{"compound": "orthorhombic KMoReO7(010)", "space_group": "Cmc2_1", "method": "r2SCAN+U+rVV10", "ionisation energy [eV]": 5.82}
{"compound": "ScW2Mo", "space_group": "F-43m", "system": "(310) surface", "method": "r2SCAN meta-GGA", "surface formation energy [J/m²]": 2.53}
{"compound": "rhombohedral Sc2Cr3O12", "space_group": "R-3", "method": "r2SCAN+rVV10", "atomic volume [Å3/atom]": 16.2}
{"compound": "orthorhombic Ca(N3)2", "space_group": "Fddd", "method": "r2SCAN meta-GGA", "density ρ [g cm⁻³]": 2.24, "energy relative to competing phases [meV atom⁻¹]": 78, "cohesive energy (E_coh) [eV per atom]": 4.60, "expt.": "density = 2.2 g/cm³"}
{"compound": "trigonal Pb2Hf2Ge11O30", "space_group": "P-31m", "method": "r2SCAN+rVV10", "incompressibility [GPa]": 228}
{"compound": "trigonal Cu18In9Ga8CmO36", "space_group": "P-3m1", "method": "r2SCAN meta-GGA", "atomic volume [Å3/atom]": 12.6}
{"compound": "trigonal Zr3FeAl5(10-12)", "space_group": "P-3m1", "method": "r2SCAN meta-GGA", "surface formation energy [J/m²]": 1.95}
{"compound": "tetragonal La3Bi5O8I4Cl4", "space_group": "P4mm", "method": "r2SCAN+rVV10", "incompressibility [GPa]": 46}
{"compound": "cubic Ca2C3", "space_group": "I-43d", "method": "r2SCAN meta-GGA", "incompressibility [GPa]": 72, "expt.": "Ca2C3 (monoclinic C2/m): bulk modulus = 84 GPa (synchrotron powder XRD on decompression)"}
{"compound": "monoclinic HfNbO4", "space_group": "P2_1", "method": "SCAN", "density ρ [g cm⁻³]": 8.30, "N(EF) [per eV per atom]": 0.02}
{"compound": "tetragonal YSn2O3Cl", "space_group": "P4/nmm", "method": "r2SCAN meta-GGA", "net spin moment [μB per atom]": 0.00}
{"compound": "trigonal La2Bi3RhTe9", "space_group": "P31m", "method": "r2SCAN+rVV10", "rigidity modulus [GPa]": 12, "Young's modulus [GPa]": 32}